First-principles data

Task: estimate the vdW-DF2 result for stannite Ag2S4SiZn.
Answer: ΔE_f -0.59 eV per atom

Experiment gives Ag2FeS4Sn (I-42m) a formation enthalpy of -322.1 kJ/mol, or -0.4173 eV/atom (298 K, solid-state EMF).
Task: estimate the PBEsol result for orthorhombic Ag2FeS4Sn (space group Fmm2, orthorhombic).
Answer: ΔE_f -0.26 eV per atom

Task: estimate the mBEEF result for K2TiF4Cl2 (space group C2/m).
Answer: ΔE_f -3.02 eV per atom

Q: What does PBEsol give for rhombohedral BaBiO6SbSr (space group R3, rhombohedral)?
A: The ΔE_f is -2.10 eV per atom.

Task: estimate the SCAN result for cubic AuInLiY (space group F-43m, cubic).
Answer: ΔE_f -0.89 eV per atom

Task: estimate the r²SCAN result for Zn2SnGeN4 (space group I-4).
Answer: ΔE_f -0.20 eV per atom

Q: What does mBEEF give for rhombohedral InLaPdPt (space group R3m, rhombohedral) (remark: doubtful: it includes the strain energy of another functional's geometry)?
A: The ΔE_f is -0.95 eV per atom.

Task: estimate the PET-MAD-S 1.6 (machine-learned potential) result for monoclinic Sn2Te5 (space group C2/m, monoclinic).
Answer: ΔE_f -0.10 eV per atom

Q: What does PET-MAD-S 1.6 (machine-learned potential) give for monoclinic Mg2Pb2SSeTe2 (space group Pm, monoclinic)?
A: The ΔE_f is -0.90 eV per atom.

Q: What does PBEsol give for cubic Hf3NZr (space group Pm-3m, cubic)?
A: The ΔE_f is -0.81 eV per atom.

Task: estimate the r²SCAN result for monoclinic Ag2B2SSe3 (space group C2, monoclinic).
Answer: ΔE_f -0.18 eV per atom

Q: What does PET-MAD-S 1.6 (machine-learned potential) give for BaMgF4 (space group Cmc21)?
A: The ΔE_f is -4.05 eV per atom.

Q: What does HSE06 give for ZrVC2 (space group P63/mmc) (remark: doubtful: it includes the strain energy of another functional's geometry)?
A: The ΔE_f is -0.67 eV per atom.

Q: What does r²SCAN give for zircon LuO4V?
A: The ΔE_f is -3.28 eV per atom.

Task: estimate the r²SCAN result for SrGaSi (space group I41md).
Answer: ΔE_f -0.50 eV per atom

Q: What does MACE-MPA-0 (machine-learned potential) give for rhombohedral Al3As2B2P3 (space group R3m, rhombohedral)?
A: The ΔE_f is -0.20 eV per atom.

Task: estimate the SCAN+rVV10 result for cubic Pd3V (space group Pm-3m, cubic) (remark: not the ground state).
Answer: ΔE_f -0.28 eV per atom

When ClNaO2 (C2/c) is measured, the formation enthalpy is -307 kJ/mol (298.15 K).
Q: What does MACE-MPA-0 (machine-learned potential) give for monoclinic ClNaO2 (space group C2/c, monoclinic)?
A: The ΔE_f is -0.84 eV per atom.

Task: estimate the SevenNet-l3i5 (machine-learned potential) result for tetragonal CdS5Sn4 (space group I4, tetragonal).
Answer: ΔE_f -0.44 eV per atom

Q: What does PBEsol give for Cu3GaS4 (space group I-42m)?
A: The ΔE_f is -0.44 eV per atom.

Task: estimate the vdW-DF-C09 result for orthorhombic CaIn4La (space group Imm2, orthorhombic).
Answer: ΔE_f -0.50 eV per atom

Q: What does r2SCAN+SOC give for rhombohedral B3Mo (space group R-3m, rhombohedral)?
A: The ΔE_f is -0.33 eV per atom.

Q: What does r²SCAN give for TiPd3Au2 (space group Cmmm)?
A: The ΔE_f is -0.46 eV per atom.

Q: What does HSE06 give for orthorhombic AlO6Pb2Ta (space group Pmm2, orthorhombic) (remark: doubtful: it includes the strain energy of another functional's geometry)?
A: The ΔE_f is -2.27 eV per atom.